Formula & Symmetry & System & Functional & Remark & Result & lab value \\
\hline
CoCuSi$_4$ & R-3m & arsenic dopant on a silicon site (10-fold site), +4.5% biaxial strain in the (0001) plane (cubic {111}), 1 in 16 substituted & PET-OMat-S (machine-learned potential) & - & substitutional energy 0.45 eV & - \\
Fe$_5$PtNi$_4$ & Pmmm & (110) slab, 4.2 Å thick & r2SCAN & - & calculated E$_g$ 0.00 eV & - \\
ScCu3In2O6 & C2/m & (010) surface, 4.9 Å film & r2SCAN+D3(BJ)-ATM & - & calculated E$_g$ 0.91 eV & - \\
Ta$_4$VC$_5$ & Immm & - & PBE & - & density of electronic states g(E) within roughly 0.2 eV on either side of the Fermi level 0.396 states/eV per atom & - \\
BAl$_2$InSb$_2$As$_2$ & Amm2 & - & PBEsol & - & E$_f$ 0.08 eV atom⁻¹ & - \\
AlInB$_4$N$_6$ & Cm & - & PET-MAD-S 1.6 (machine-learned potential) & - & mean atomic volume 9.8 Å^3/atom & - \\
Re$_2$C & P6$_3$/mmc & (10-10) slab, 9.9 Å thick & r2SCAN & - & density of electronic states g(E) within roughly 0.2 eV on either side of the Fermi level 0.431 states/eV per atom & - \\
Ti$_2$TaNbO$_8$ & Immm & - & PBE & - & magnetic moment per atom 0.10 μ_B/atom & - \\
PtAu & P4/mmm & - & optB88-vdW & - & G$_H$ 32.78 GPa; polycrystalline Young's modulus (Hill) 93.01 GPa; mixing enthalpy (reference states: Pt and Au, both in space group Fm-3m) 73.71 meV atom⁻¹; ν$_H$ 0.419; longitudinal sound speed in the polycrystalline material 3.485 km/s; v$_t$ (polycrystal) 1.303 km/s & - \\
Li$_2$BaSi & Pmmn & (100) slab, 4.7 Å thick & PW91 & doubtful: it includes the strain energy of another functional's geometry & γ$_{surf}$ 0.57 J m⁻² & - \\
TiVSi$_4$ & Amm2 & (010) slab, 3.5 Å thick & PBE & - & density of electronic states g(E) within roughly 0.2 eV on either side of the Fermi level 1.157 states/eV per atom & - \\
rock-salt potassium fluoride & - & (001) slab, 10.8 Å thick & PET-OMAD-S (machine-learned potential) & - & γ$_{surf}$ 0.19 J m⁻² & - \\
Si$_2$CGe & P-4m2 & boron dopant on a carbon site, 25% B doping & PBE & - & density of electronic states g(E) within roughly 0.4 eV on either side of the Fermi level 0.220 states/eV per atom & - \\
H$_2$CdGeO$_4$ & Pm & neutral cadmium vacancy, cell size N$_{atoms}$ = 32 & HSE06 & - & calculated widest gap in the density of states around E$_F$ 3.376 eV; calculated energy separation between the highest filled and lowest empty states 0.148 eV & - \\
defect chalcopyrite zinc thiogallate & I-4 & neutral sulfur vacancy, supercell size: 35 atoms, reference: pure elements & MACE-MPA-0 (machine-learned potential) & - & formation energy E$_f$ 2.76 eV & - \\
In2NP & Pmc21 & (110) surface, 10.0 Å film & PBEsol & - & γ$_{surf}$ 0.69 J m⁻² & - \\
ferroelectric LiNbO3 & R3c & (11-20) surface, 7.8 Å film & PBE & - & average nearest-neighbor distance 1.877 angstrom; slab thickness between the outermost nuclei 8.124 angstrom; shortest interatomic distance 1.764 angstrom & - \\
bcc indium & - & - & PET-MAD-S 1.6 (machine-learned potential) & - & mean atomic volume 26.4 Å^3/atom & In (I4/mmm): volume = 26.02 Å³/atom (diffraction) \\
LiNbO3-type magnesium metasilicate & - & - & SevenNet-l3i5+D3(BJ) (machine-learned potential) & - & elastic constant C$_{44}$ 115.8 GPa; ν$_H$ 0.265; longitudinal sound speed in the polycrystalline material 9.929 km/s; v$_t$ (polycrystal) 5.612 km/s; elastic Debye temperature θ$_D$ 913.0 K & MgSiO3 (enstatite, Pbca): Poisson's ratio = 0.22; MgSiO3 (perovskite, Pnma): longitudinal speed of sound = 10.7 km/s (300 K), transverse speed of sound = 6.69 km/s (298 K); MgSiO3 (phase not stated): Debye temperature = 710 K \\
HfMoN$_2$ & P-6m2 & (11-20) slab, 10.8 Å thick & LDA & doubtful: it includes the strain energy of another functional's geometry & γ$_{surf}$ 1.84 J m⁻² & - \\
PtNiAl$_3$ & P3m1 & (11-20) slab, 8.3 Å thick & LDA & doubtful: it includes the strain energy of another functional's geometry & γ$_{surf}$ 1.77 J m⁻² & - \\
GaAlB$_2$N$_4$ & Cm & - & PBE & - & calculated E$_g$ 4.01 eV & - \\
tetragonal CaZrIn3Sn3 & P4mm & neutral Ca vacancy, 32-atom cell & r2SCAN & - & density of electronic states g(E) within roughly 0.4 eV on either side of the Fermi level 0.499 states/eV per atom & - \\
alpha-calcium & - & - & PET-OMat-S (machine-learned potential) & - & mean atomic volume 42.1 Å^3/atom & volume = 43.93 Å³/atom (298 K, diffraction) \\
HfTiPtSe$_6$ & P3m1 & - & optB88-vdW & - & density of electronic states g(E) within roughly 0.4 eV on either side of the Fermi level 0.249 states/eV per atom & - \\
HfOS (hafnium oxysulfide) & P2$_1$3 & (001) slab, 11.3 Å thick & HSE06@PBE & - & electron affinity χ 2.43 eV & - \\
InGaAsSb & Pmm2 & (010) surface, 19.8 Å film & PBE & - & average nearest-neighbor distance 2.645 angstrom; slab thickness between the outermost nuclei 18.19 angstrom; shortest interatomic distance 2.477 angstrom & - \\
YLuO$_3$ & P3m1 & (11-20) slab, 3.6 Å thick & PBE & - & VBM depth below vacuum 4.72 eV & - \\
La$_2$Pd$_4$Ga$_3$Al$_3$ & P6/mmm & - & LDA & - & density of electronic states g(E) within roughly 0.4 eV on either side of the Fermi level 0.439 states/eV per atom & - \\
TiS (titanium monosulfide) & P-6m2 & (11-20) slab, 8.0 Å thick & PW91 & doubtful: it includes the strain energy of another functional's geometry & γ$_{surf}$ 1.72 J m⁻² & - \\
Ga$_3$Al$_2$As$_5$ & Cm & - & HSE06@PBE & - & calculated widest gap in the density of states around E$_F$ 1.820 eV; calculated energy separation between the highest filled and lowest empty states 1.820 eV & Al0.40Ga0.60As (alloy, F-43m): band gap = 1.92 eV (film, 296 K, band-edge photoluminescence peak energy, composition by AES) \\
In4Se3S & C2/m & sheet, 2 layers & PBE+D3(BJ) & - & electron affinity χ 4.55 eV & - \\